crystal	symmetry	case	functional	result	experiment
HfPt3Se8	-	point defect Fe_Pt (site 2 of 2) in a sheet, on 1 of 9 sublattice sites	PBEsol	length of lattice vector a 3.678 Å; lattice constant b 12.28 Å; distance between the outermost atomic planes 3.245 Å; average nearest-neighbor distance at the 6-coordinate dopant site 2.396 Å; per-atom area change ΔA/A_0 -1.757 %	-
MoPt3	P4/mmm, tetragonal	point defect Re_Mo, on 1 of 9 sublattice sites	r²SCAN	length of lattice vector a 2.749 Å; lattice constant c 8.046 Å; average nearest-neighbor distance at the 12-coordinate dopant site 2.731 Å; atomic volume change ΔΩ/Ω_0 -0.149 %	-
Fe3AlSi2	P4/mmm, tetragonal	-	r²SCAN	length of lattice vector a 2.758 Å; lattice constant c 8.313 Å; crystal density 6.584 g/cm^3; average distance from each atom to its closest neighbor 2.361 Å; minimum interatomic distance 2.328 Å	-
ZrSn2PtS8	C2/m, monoclinic	point defect In_Sn, on 1 of 4 sublattice sites	r²SCAN	length of lattice vector a 12.50 Å; lattice constant b 7.456 Å; lattice constant c 7.055 Å; average nearest-neighbor distance at the 6-coordinate dopant site 2.622 Å; atomic volume change ΔΩ/Ω_0 0.286 %	-
SrZn	Pnma, orthorhombic	-	r²SCAN	length of lattice vector a 8.837 Å; lattice constant b 4.575 Å; lattice constant c 6.221 Å	-
CsCl-type KF	-	-	HSE06	length of lattice vector a 3.226 Å; crystal density 2.874 g/cm^3; average distance from each atom to its closest neighbor 2.794 Å; minimum interatomic distance 2.794 Å	KF (carobbiite, Fm-3m): density 2.48 g/cm³
parkerite-type Rh3Bi2Se2	-	-	r²SCAN	length of lattice vector a 11.46 Å; lattice constant b 8.409 Å; lattice constant c 8.358 Å	a = 11.413, b = 8.368 Å (295 K, synchrotron powder X-ray diffraction, on the paper's own axes)
Mg2Cd2ZnS5	Imm2	Cl substituting for S (site 5 of 5), 1 in 15	r²SCAN	length of lattice vector a 4.028 Å; lattice constant b 4.042 Å; lattice constant c 28.89 Å; average nearest-neighbor distance at the 4-coordinate dopant site 2.683 Å; atomic volume change ΔΩ/Ω_0 2.014 %	-
BaZnP2O7	P-1, triclinic	point defect Sb_Zn, on 1 of 4 sublattice sites	HSE06	length of lattice vector a 5.430 Å; lattice constant b 7.604 Å; lattice constant c 7.618 Å; average nearest-neighbor distance at the 5-coordinate dopant site 2.421 Å; atomic volume change ΔΩ/Ω_0 3.351 %	-
Sc2O2ClBr	Pmm2, orthorhombic	-	HSE06+D3	length of lattice vector a 3.504 Å; lattice constant b 3.950 Å; lattice constant c 8.618 Å; crystal density 3.303 g/cm^3; average distance from each atom to its closest neighbor 2.244 Å; average spacing between adjacent layers 8.618 Å	-
In3PAs2	Imm2	-	r²SCAN	length of lattice vector a 4.273 Å; lattice constant b 12.81 Å; lattice constant c 6.036 Å; crystal density 5.278 g/cm^3; average distance from each atom to its closest neighbor 2.588 Å; minimum interatomic distance 2.561 Å	-
chalcopyrite AgAlTe2	-	point defect Ga_Al, on 1 of 8 sublattice sites	r²SCAN	length of lattice vector a 6.377 Å; lattice constant c 12.09 Å; average nearest-neighbor distance at the 4-coordinate dopant site 2.643 Å; atomic volume change ΔΩ/Ω_0 -0.001 %	-
SiSe	Cmc21, orthorhombic	-	r2SCAN+rVV10	length of lattice vector a 3.506 Å; lattice constant b 14.04 Å; lattice constant c 3.965 Å; crystal density 3.644 g/cm^3; average distance from each atom to its closest neighbor 2.302 Å; Se–neighbour distance averaged over the 2 closest atoms 2.302 Å	-
NiAl2O4	Fd-3m, cubic	point defect Mo_Ni, on 1 of 4 sublattice sites	PBEsol	length of lattice vector a 8.132 Å; average nearest-neighbor distance at the 4-coordinate dopant site 1.943 Å; atomic volume change ΔΩ/Ω_0 2.360 %	-
AuSnSbTe3	P21/m, monoclinic	-	PBEsol	length of lattice vector a 8.363 Å; lattice constant b 4.282 Å; lattice constant c 9.869 Å	-
In2Ga2AlN5	Cm, monoclinic	-	HSE06	length of lattice vector a 10.90 Å; lattice constant b 3.286 Å; lattice constant c 8.099 Å	-